Calculated properties

formula & symmetry & case & measured & method & result \\
\hline
monoclinic TaPt$_2$Se$_4$Te$_2$ & C2/m & - & - & GGA-PBEsol & density of states within about 0.2 eV of the Fermi level 0.717 states/eV per atom \\
trigonal Cd$_3$Zn$_3$S$_4$Se$_2$ & P3m1 & - & - & r²SCAN & lowest optical phonon at the zone centre (negative if imaginary) 27.33 cm⁻¹; mean lattice thermal conductivity at 300 K 7.741 W/(m K); lattice thermal conductivity across the c axis at 300 K 8.697 W/(m K); mean lattice thermal conductivity at 300 K with a single isotope of each element 8.027 W/(m K) \\
hexagonal close-packed Ti & - & -2.4% uniaxial deformation along [1$\bar{1}$00] & unstrained Ti (P63/mmc): volume 17.64 Å³/atom (diffraction) & MACE-MPA-0 (machine-learned potential) & volume 17.2 Å³/atom \\
Ag2B2SeTe3 & C2 & +3% biaxial strain in the (001) plane, other dimensions held & - & r²SCAN & mean distance to the nearest neighbour 2.365 Å; shortest distance from B to its first shell of neighbours 2.114 Å; longest distance from B to its first shell of neighbours 2.356 Å \\